r²SCAN run on CuAl2PSe2 (space group No. 119) finished: theoretical smallest direct gap = 1.349 eV
r²SCAN run on InGaPAs (space group Pmm2), +0.8% biaxial strain in the (001) plane finished: theoretical smallest direct gap = 0.704 eV
AK13 run on tritin tetraoxide (space group No. 14), under uniaxial strain of -1.5% in the [001] direction finished: theoretical smallest direct gap = 2.791 eV
evGW0@PBEsol run on C10H10Br2CdN6O2 (space group P-1) finished: theoretical smallest direct gap = 4.990 eV
RS-DDH run on SrPbBi4O8 (space group No. 8) finished: theoretical smallest direct gap = 3.524 eV
LAK run on calcium squarate (space group No. 141), under uniaxial strain of -1.6% in the [100] direction finished: theoretical smallest direct gap = 4.435 eV
HSE run on Pb3HgS2Se2 (space group R3m) finished: theoretical smallest direct gap = 0.901 eV
HSE run on BaSr2GaO4F (space group I4/mcm) finished: theoretical smallest direct gap = 5.844 eV
HSE run on RhC6N6H3 (space group No. 162), +2.4% equibiaxial strain in (0001), other strain components zero finished: theoretical smallest direct gap = 6.830 eV, hole mass (harmonic mean over directions) = 3.247 m_e, energy relative to the unstrained cell = 5.660 meV/atom, mean in-plane stress, positive in tension = 2.661 GPa
HSE06+D3(BJ) run on hafnium(IV) selenide (space group No. 205) finished: theoretical smallest direct gap = 0.784 eV, energy relative to the Pnma structure = 145.5 meV/atom; vs experimental value: HfSe2 (1T, P-3m1): smallest direct gap 2.02 eV (reflectivity)
M06-SX run on chalcopyrite cadmium germanium diphosphide (space group No. 122), +4.5% equibiaxial strain in (001), other strain components zero finished: theoretical smallest direct gap = 1.116 eV; vs experimental value: unstrained CdGeP2 (I-42d): band gap 1.8 eV
HSE run on KPN2 (space group No. 227) finished: theoretical smallest direct gap = 3.918 eV